Calculated properties

formula; space group; system; measured; functional; result
TaMn3B4O12; R32; -; -; PBE+U; net magnetic moment μ 0.70 μB per atom
Ga3AsSb2; I-4m2; +1.2% uniaxial strain along [001]; -; GGA-PBEsol; mean strain normal to the load axis -0.366 %
ScInGa₂O₆; R3; -0.5% (0001) biaxial strain; -; DFT-LDA; "elastic strain energy 0.777 meV/atom; mean in-plane stress σ∥ (positive = tensile) -2.090 GPa"
demicheleite-(Cl) (BiSCl); Pnma; +1% biaxial strain in the (001) plane, other dimensions held; unstrained BiSCl (Pnma): band gap = 1.89 eV (experimental value quoted from Springer Materials); r2SCAN+D3(BJ); calculated min. direct gap 2.238 eV